Calculated properties

Crystal & Space group & Case & Theory & Remark & Volume per atom [Å³ per atom] & expt. \\
\hline
AuAg2Cu2In7 & No. 3 & pressurized to 6 GPa & PET-OMAD-S (machine-learned potential) & - & 18.6 & - \\
AgAl & Cmmm & - & EAM (force field) & doubtful: it relaxed to a cell whose proportions differ from the given one's by over 8% & 17.3 & AgAl (R-3m): volume = 17.18 Å³/atom (diffraction) \\